First-principles data

With ωB97X, we obtain for Cs2H2FCl3 [Fmm2] a volume of 27.6 Å³ per atom.

Calculations on MgCN2 [I-42d] with DD-RSH-CAM yield a calculated band gap of 7.31 eV.

In the lab, TaAs (I41md) shows a highest zone-centre phonon of 260.9 cm⁻¹ (non-centrosymmetric body-centred tetragonal, single crystal, 300 K, polarized Raman scattering). Calculations on TaAs [I41md] with PBEsol (remark: without LO-TO splitting) yield a highest zone-center phonon of 258 cm⁻¹.

Calculations on ZrAu2Ga [I4/mmm] with PBEsol yield an elastic constant C13 of 135.2 GPa, an elastic constant C33 of 168.7 GPa, an elastic constant C44 of 35.55 GPa, a Drude plasma energy (mean over directions) of 5.200 eV, a Drude plasma energy (in the basal plane) of 4.846 eV and a Drude plasma energy (along c) of 5.846 eV.

With PBEsol, we obtain for Rb2KI3 [P-3m1] a lowest optical phonon at the zone centre (negative if imaginary) of 38.89 cm⁻¹, a mean electronic relative permittivity of 2.896, a long-wavelength refractive index (mean over directions) of 1.702 and a birefringence (extraordinary less ordinary index) of 0.002.

Calculations on Li2TlAsI6 [R-3] (under uniaxial strain of +2% in the [0001] direction) with r2SCAN yield a lowest optical phonon at the zone centre (negative if imaginary) of 28.34 cm⁻¹, a mean electronic relative permittivity of 5.178 and a long-wavelength refractive index (mean over directions) of 2.275.

Calculations on CaInPd2 [P4/mmm] with TPSS yield a density of states within about 0.4 eV of the Fermi level of 0.356 states/eV per atom and an energy of mixing from CaPd and InPd in the Pm-3m structure of -46.74 meV/atom.

Calculations on Ba2In3Ge [R-3m] with AM05 yield a volume of 28.3 Å³ per atom.